Computed values

[r²SCAN+rVV10] trigonal Ac2TeS2 (P-3m1): magnetic moment = 0.0 μB per atom
[r²SCAN] (2-1-14)-oriented trigonal Ba21OSe6S8F12 surface (P31m) (remark: on the first side of (2−1−14), next to Ba and O): adsorption energy ΔE_ads of H2 dissociated into neighboring fragments, calculated with r2SCAN = -0.76 eV
[r²SCAN] orthorhombic CaGd2MgAlSi3O11N (F222): atomic volume = 11 Å^3/atom
[r²SCAN+rVV10] Th2BiSe (R-3m): magnetic moment = 0.0 μB per atom
[r²SCAN] tetragonal MnCoPtSn (P42/mmc): formation energy per atom = -0.4 eV atom⁻¹
[r²SCAN+rVV10] orthorhombic Rb2GeCl4 (Pnma): self-trapping energy E_ST of a hole = 1.10 eV, energy of the self-trapped hole level above the valence band maximum = 2.53 eV
[derived from HSE06, and from the study of a defect (r²SCAN, against HSE06's band edges)] Hf2TiSnO8 (P2), interstitial H: formation energy of H⁺ with the Fermi level at the H donor level = 1.66 eV
[r²SCAN] rhombohedral Li6SrMg4Si2Te2Se2 (R-3m): theoretical direct band gap = 1.69 eV
[r²SCAN, with faces that a learned potential relaxed and DFT didn't] monoclinic Al2V4O13 (C2/m): formation energy of a 5 nm nanoparticle from MLIP-relaxed slabs (no DFT relaxation) = -2.641 eV atom⁻¹
[r²SCAN+rVV10] trigonal NaBi4S7 (P-3m1): ρ = 5.99 g/cm^3, E_compound − E_competing phases = 95 meV atom⁻¹, cohesive energy E_c = 3.22 eV atom⁻¹, DOS at the Fermi level = 0.49 per eV per atom
[r²SCAN] monoclinic LaYCoAlO6 (P21): formation energy per atom = -3.1 eV atom⁻¹
[DD-r²SCANH with spin-orbit coupling] cubic lithium cesium molybdate: theoretical band gap = 8.4 eV; vs expt.: optical gap = 4.2 eV (single crystal, optical absorption edge)
[r²SCAN] tetragonal BaB2C2 (P4/mbm): atomic volume = 13 Å^3/atom
[RPBE] (110)-oriented cubic Mn3Fe8Si5 surface (Pm-3m) (remark: on the MnFe2Si side of (110), next to Fe and Mn, at a higher saddle than the lowest, with the bond at 1.83 Å): E_TS for N2 dissociation in RPBE = 0.99 eV
[r²SCAN] rhombohedral Li3Ca9Nd3Mg34Zn9 (R3m): ρ = 2.70 g/cm^3, E_compound − E_competing phases = 29 meV atom⁻¹, DOS at the Fermi level = 0.51 per eV per atom
[r²SCAN+rVV10] SnGe9 (I-4), (110) surface: ionization potential = 4.7 eV
[HSEsol] monoclinic BeIn15As15Se (Cm): magnetic moment = 0.0 μB per atom
[r²SCAN+rVV10] CoGaS3 (R3m): theoretical band gap = 1.1 eV
[r²SCAN] K3Sr5Ge4Ta4O24 (P-6m2): modulus of elasticity in shear = 89 GPa, modulus of elasticity in tension = 227 GPa
[r²SCAN] MnFeAl4 (P4/mmm), no spin: modulus of elasticity in shear = 71 GPa, modulus of elasticity in tension = 186 GPa
[r²SCAN] cubic Mg4Al6O12Te (I-43m): magnetic moment = 0.0 μB per atom
[DD-RSH-CAM with spin-orbit coupling] monoclinic Rb3Sr2NbO6 (C2/m): theoretical band gap = 6.5 eV
[r²SCAN] LaNb7O12 (P21/c): ρ = 6.53 g/cm^3, E_compound − E_competing phases = -7 meV atom⁻¹, cohesive energy E_c = 6.95 eV atom⁻¹
[OFR2] hexagonal NiBi2 (P63/mmc): magnetic moment = 0.0 μB per atom